Simulation summary

AgCu$_{2}$ (I4/mcm, no. 140) by PET-MAD-S 1.6 (machine-learned potential) (remark: without LO-TO splitting) -> top zone-centre optical mode 268 cm⁻¹
Mg$_{3}$Lu (Fm$\bar{3}$m, no. 225) by HSE06 hybrid DFT -> E$_{f}$ -0.04 eV per atom
Ti$_{4}$RhCu$_{3}$ (P4mm, no. 99) by DFT-LDA -> calculated bandgap energy 0.00 eV
ScAgAlSn (Pmmm, no. 47) by HSE06 hybrid DFT -> calculated bandgap energy 0.00 eV
Zn4S2SeTe (I-42m) by HSE06 hybrid DFT -> E$_{f}$ -0.80 eV per atom
MgSc$_{2}$O$_{4}$ (Fd$\bar{3}$m, no. 227) by mBJ -> calculated bandgap energy 5.29 eV
Sc6HfZrCu4 (I4/mmm) by PET-OMat-S (machine-learned potential) -> V/N 19.2 Å³/atom
In2AuAlSb2P2 (P1) by LC-ωPBE -> calculated E$_{g}$ (direct) 5.307 eV
ordered Mg$_{0.5}$Hg$_{0.5}$S$_{0.25}$Se$_{0.75}$ (P3m1, no. 156) by PET-OMAD-S (machine-learned potential) -> V/N 26.6 Å³/atom
Rh2PdSi2 (P4/mbm) by r²SCAN+rVV10 -> calculated bandgap energy 0.00 eV
B1 sodium bromide, at 6 GPa by DFT-LDA -> V/N 20.8 Å³/atom; vs measured: NaBr (Fm-3m) at ambient pressure: volume = 26.65 Å³/atom (305 K, diffraction)
RaAlO$_{6}$I (P312, no. 149) by MGGAC (remark: doubtful) -> reciprocal of the direction-averaged inverse hole effective mass 2.603 m₀
V$_{3}$Cr$_{2}$W$_{7}$ (Immm, no. 71) by DFT-LDA (remark: doubtful: it includes the strain energy of another functional's geometry) -> E$_{f}$ -0.03 eV per atom
VIr$_{3}$ (Pmmn, no. 59) by r2SCAN meta-GGA -> E$_{f}$ -0.49 eV per atom
cesium bisulfide (P2$_{1}$/m, no. 11), under biaxial strain of +1% in the (010) plane, other dimensions fixed by HSE06 hybrid DFT -> calculated E$_{g}$ (direct) 4.212 eV
ordered Mg$_{0.5}$Zn$_{0.5}$S (I$\bar{4}$2d, no. 122) by DFT (PBEsol) -> ω$_{max}$(Γ) of the simulation cell 352.4 cm⁻¹
Heusler TiAu$_{2}$In by DFT (PBEsol) (remark: without LO-TO splitting) -> top zone-centre optical mode 149 cm⁻¹
Ta4NiIr7 (C2/m), +2% biaxial strain in the (001) plane, other dimensions held by r2SCAN meta-GGA -> wavenumber of the lowest-lying optical phonon at the Brillouin zone centre (negative if imaginary) 39.99 cm⁻¹
CoFI (P2$_{1}$/m, no. 11) by HISS -> max. atomic spin moment m$_{s}$ 2.656 μB
KLuO$_{2}$ (P6$_{3}$/mmc, no. 194), +6.75% shear, axes [1$\bar{1}$00] and [11$\bar{2}$0] by B3PW91 -> calculated bandgap energy 5.55 eV
BaAl2Po4 (I422) by r²SCAN+rVV10 -> V/N 37.5 Å³/atom
CaMgTl$_{2}$BrCl$_{5}$ (P1, no. 1) by DFT (PBEsol) -> crystal density 4.555 g cm⁻³, average nearest-neighbor distance 2.667 Å, a 7.027 Å, lattice parameter b 7.032 Å, cell length c 7.305 Å, average distance from Cl to its 2 nearest neighbors 2.580 Å
SrHg$_{2}$In$_{2}$ (I4/mmm, no. 139) by HSE06 hybrid DFT -> electronic density of states near the Fermi level (within about 0.2 eV) 0.295 states/eV per atom
HfRhPtPd (Pmmm, no. 47) by DFT (PBEsol) -> wavenumber of the lowest-lying optical phonon at the Brillouin zone centre (negative if imaginary) 117.8 cm⁻¹, electron-phonon mass enhancement parameter λ 0.275, electron mean free path λ (300 K) 8.130 nm